Calculated properties

wolframite-type scandium niobate, molybdenum incorporated on the niobium sublattice (Mo(Nb)), 1 out of 4 by r2SCAN meta-GGA (remark: doubtful) -> largest spin moment on one atom 0.534 μB
nickel tungstate (No. 14) by DFT (PBEsol) -> largest spin moment on one atom 1.468 μB, shear modulus (Hill average) 89.31 GPa, Young's modulus (Hill average) 232.7 GPa, Poisson's ratio (Hill average) 0.303, longitudinal speed of sound in a polycrystal 6.280 km/s, transverse speed of sound in a polycrystal 3.340 km/s; vs experiment: NiWO4 (P2/c): ordered moment 2.25 μB (single crystal, for Ni, single-crystal neutron diffraction)
(11-20)-oriented RbCrVCl6 surface (No. 149), 9.3 Å thick film by HSE06 hybrid DFT -> largest spin moment on one atom 2.922 μB
MnTiF6 (Fm-3m), (001) surface, 11.9 Å film by r2SCAN meta-GGA -> largest spin moment on one atom 4.413 μB
(110)-oriented Ca2Ru3O8 surface (No. 12), 14.9 Å thick film by HSE03 -> largest spin moment on one atom 1.330 μB
TiS3 (P21/m), Bi substituting for Ti, 1 in 8 by r2SCAN+D3(BJ) -> largest spin moment on one atom 0.089 μB
(001)-oriented NpS2 surface (No. 129), 14.9 Å thick film by HISS -> largest spin moment on one atom 3.607 μB
BaYb2NiO5 (No. 71) by HSE06 hybrid DFT -> largest spin moment on one atom 1.629 μB
(110)-oriented LiMnF4 surface (No. 14), 8.5 Å thick film by HSE06 hybrid DFT -> largest spin moment on one atom 3.465 μB
Rb2KVOF5 (I4mm) by r2SCAN meta-GGA -> largest spin moment on one atom 0.760 μB
high-pressure clinoenstatite (magnesium metasilicate), niobium incorporated on the silicon sublattice (Nb(Si)), 1 out of 8 by r2SCAN meta-GGA (remark: doubtful: two programs disagree under PBEsol) -> largest spin moment on one atom 0.456 μB
(001)-oriented Cr4AlTe8 surface (No. 216), 11.1 Å thick film by HSE06 hybrid DFT -> largest spin moment on one atom 3.439 μB
Ce3InC (No. 166) by TM -> largest spin moment on one atom 0.609 μB
(11-20)-oriented CrAlF6 surface (No. 148), 5.0 Å thick film by DFT-LDA -> largest spin moment on one atom 2.911 μB
MnFe2Al (I4/mmm) by DFT-LDA -> largest spin moment on one atom 2.013 μB
TiAlBr5Cl (P1) by HSE06 hybrid DFT -> largest spin moment on one atom 0.899 μB
Cs2AuMnBr6 (No. 139) by DFT-LDA -> largest spin moment on one atom 3.788 μB
Tl2TiFCl4 (No. 123) by PBEsol+U -> largest spin moment on one atom 0.913 μB
CaIrO3-type manganese metagermanate by LDA+U (remark: not the ground state) -> largest spin moment on one atom 4.656 μB; vs experiment: MnGeO3 (orthopyroxene (enstatite type), Pbca): ordered moment 4.04 μB (for Mn, 4.2 K, second Mn sublattice, neutron diffraction)
vanadyl molybdate (No. 85) by r2SCAN meta-GGA (remark: doubtful) -> largest spin moment on one atom 0.916 μB, median energy of the optical transitions 5.346 eV; vs experiment: ordered moment 0.41 μB (for V, 2 K, neutron powder diffraction)
CdI2-type vanadium(II) bromide (No. 164) by LAK (remark: not the ground state) -> largest spin moment on one atom 2.690 μB
(11-20)-oriented LaNiO6I surface (No. 149), 10.4 Å thick film by SOGGA -> largest spin moment on one atom 0.740 μB
Rb2RhCo2S4 (Fmmm), (110) surface, 4.9 Å film by DFT-LDA -> largest spin moment on one atom 2.052 μB
A-type yttrium oxide, nitrogen incorporated on the oxygen sublattice (N(O)) (6-fold site), 1 out of 18 by r2SCAN meta-GGA (remark: doubtful: differences from other cells or methods may come from unequal k-meshes, smearings or other settings) -> largest spin moment on one atom 0.810 μB